[r²SCAN] Ca₂O₆OsY in No. 14: max. atomic moment = 1.39 Bohr magnetons, volume magnetization μ_0M = 0.00 T, energy gain of the FM state over the most stable alternative spin configuration = -31 meV per magnetic atom
[r²SCAN] Cl₁₂Sc₇ in No. 146: density = 2.82 g cm⁻³, energy above the convex hull of competing phases = 14 meV per atom, E_coh = 4.40 eV per atom
[r2SCAN+U+rVV10] MnO(OH)₂ (manganous acid) in No. 8: density = 3.60 g cm⁻³, energy above the convex hull of competing phases = 31 meV per atom; vs measured: MnO(OH)2 (amorphous): density = 2.58 g/cm³
[HSE] Ba3W2O9 in P-3m1: calculated bandgap energy = 4.18 eV
[GGA-PBE] Li₇Si₂ in No. 12: atomic volume = 15.1 Å^3/atom
[r2SCAN+rVV10] TlAgHgTeSe in Pnma, no spin: bulk elastic modulus = 40 GPa
[GGA-PBEsol] Mn₂PRbTe in No. 107: max. atomic moment = 3.13 Bohr magnetons, volume magnetization μ_0M = 0.00 T, energy gain of the FM state over the most stable alternative spin configuration = -143 meV per magnetic atom
[r2SCAN+U] Li₂NiO₄Pt in No. 74: atomic volume = 9.4 Å^3/atom
[GGA-PBE] Cu₄S₄Ti in No. 8: heat of formation = -0.59 eV per atom
[GW (G0W0@r2SCAN)] PS₂Si in No. 10, start: r²SCAN: calculated bandgap energy = 2.66 eV
[HSE] RbTlTe in F-43m: calculated bandgap energy = 1.72 eV
[HSE06 with spin-orbit coupling] K2BiScTe4 in P2/c: calculated bandgap energy = 1.48 eV
[r²SCAN] Ti2Ta2VC5 in I4/mmm: bulk elastic modulus = 298 GPa
[r2SCAN+U] Mn₂Nb₂O₉ in No. 1: max. atomic moment = 2.57 Bohr magnetons, volume magnetization μ_0M = 0.00 T, energy gain of the FM state over the most stable alternative spin configuration = -1 meV per magnetic atom
[optB86b-vdW] AgBr₂SSb in No. 63: heat of formation = -0.40 eV per atom
[r²SCAN] Hf₂N₄Nb₂Sc in No. 166: net magnetization = 0.00 μ_B/atom
[r2SCAN+U] Br₆CsFeMo in No. 5: atomic volume = 32.9 Å^3/atom
[r²SCAN] Ba2NiTeO6 in R-3m: atomic volume = 13.9 Å^3/atom; vs measured: volume = 13.87 Å³/atom (diffraction)
[r²SCAN] Cl₁₁Mo₃O₃ in No. 8: density = 2.60 g cm⁻³, energy above the convex hull of competing phases = 15 meV per atom, E_coh = 3.61 eV per atom, density of states at the Fermi level = 0.50 per eV per atom
[r2SCAN+rVV10] LaOI (lanthanum oxide iodide) in No. 129: density = 5.94 g cm⁻³, E_coh = 5.95 eV per atom
[r2SCAN+rVV10] Br₂Lu₂N in No. 164: calculated bandgap energy = 0.00 eV
[r²SCAN] ordered Ba₀.₅Sr₀.₅F₂ in No. 14: atomic volume = 16.9 Å^3/atom
[r²SCAN] BrCaCdF₃ in No. 160: density = 4.60 g cm⁻³, energy above the convex hull of competing phases = 60 meV per atom, E_coh = 4.14 eV per atom
[r2SCAN+U] Ca2FeO4 in P21/c (remark: the magnetic order is undecided): max. atomic moment = 3.37 Bohr magnetons, volume magnetization μ_0M = 0.56 T, energy gain of the FM state over the most stable alternative spin configuration = 0.0 meV per magnetic atom
[r²SCAN] NbW in No. 221: heat of formation = -0.04 eV per atom
[r2SCAN+U] Cs2NiO2(O2) in C2/m: heat of formation = -1.08 eV per atom
[r2SCAN+U] B₂MnO₄ in No. 122: atomic volume = 8.2 Å^3/atom
[r2SCAN+U] CoF₆Lu in No. 2: density = 5.02 g cm⁻³, energy above the convex hull of competing phases = 46 meV per atom
[r²SCAN] CdZnB2O5 in Pc: atomic volume = 10.5 Å^3/atom
[GGA-PBE] As₂PdRb₂ in No. 63: net magnetization = 0.00 μ_B/atom
[r²SCAN] BBrF₄Mg in No. 138: density = 2.88 g cm⁻³, E_coh = 4.76 eV per atom
[GGA-PBE] Mn₂P₂U in No. 62: calculated bandgap energy = 0.00 eV